{"formula": "1T-TaSe2", "sg": "P-3m1", "case": "In substituting for Ta, under -3% of biaxial strain in the (0001) plane, 1 in 9", "xc": "PBE+D3(BJ)", "cell parameter a [Å]": 3.337, "c-axis length [Å]": 6.277, "average distance from the impurity site to the 6 nearest atoms [Å]": 2.651, "per-atom volume change ΔV/V_0 [%]": 0.374}
{"formula": "Na₄Fe₃ZnAs₄", "sg": "Pmm2", "xc": "GGA-PBEsol", "D(E) averaged from about 0.4 eV below to about 0.4 eV above E_F [states/eV per atom]": 0.622, "spin polarization around the Fermi energy [%]": -34.61, "largest single-site spin moment (m_max) [μB]": 2.672}
{"formula": "Sc2TeSe", "sg": "P3m1", "case": "I substituting for Te (site 2 of 3), 1 in 9", "xc": "LDA", "D(E) averaged from about 0.4 eV below to about 0.4 eV above E_F [states/eV per atom]": 0.615}
{"formula": "rutile SnO₂", "xc": "SevenNet-0 (machine-learned potential)", "mean atomic volume [Å³ per atom]": 13, "measured": "volume 11.92 Å³/atom (diffraction)"}
{"formula": "chalcopyrite CuInTe₂ (110) surface", "case": "4.4 Å film", "xc": "GGA-PBEsol", "VBM depth below vacuum [eV]": 4.8}
{"formula": "TiNbC2", "sg": "P4/mmm", "xc": "r²SCAN", "D(E) averaged from about 0.4 eV below to about 0.4 eV above E_F [states/eV per atom]": 0.296}
{"formula": "Si₄Ge₃Sn", "sg": "P3m1", "xc": "GGA-PBEsol", "cell parameter a [Å]": 3.991, "c-axis length [Å]": 13.17}
{"formula": "SnC₃Si₈", "sg": "C222", "xc": "GGA-PBEsol", "C–neighbour distance averaged over the 4 closest atoms [Å]": 1.993}